With DFT-r2SCAN, we obtain for TaW2Ti4Cu2 in C2/m a near-Fermi-level density of states (DOS, window half-width ≈ 0.2 eV) of 0.962 states/eV per atom.

Calculations on Ga2SeTe in P-6m2 (ordered P-6m2 structure with 0% unlike-atom pairs) with vdW-DF-cx yield a calculated electronic band gap of 0.48 eV. As measured, GaTe0.5Se0.5 (alloy, monoclinic, C2/m) has a band gap of 1.8 eV (nanostructure, photoluminescence).

With DFT-PBEsol, we obtain for AlCoSn in Pnma a near-Fermi-level density of states (DOS, window half-width ≈ 0.4 eV) of 0.570 states/eV per atom.

With PET-OMat-S (machine-learned potential), we obtain for Ag2F3LiMoO3 in R3 an elastic stiffness constant C44 of 2.91 GPa, a Poisson's ratio νH in the Hill approximation of 0.447, a longitudinal wave speed cL in a polycrystal of 3.560 km/s, a S-wave velocity of the polycrystalline material of 1.101 km/s and a θD from elastic constants of 155.7 K.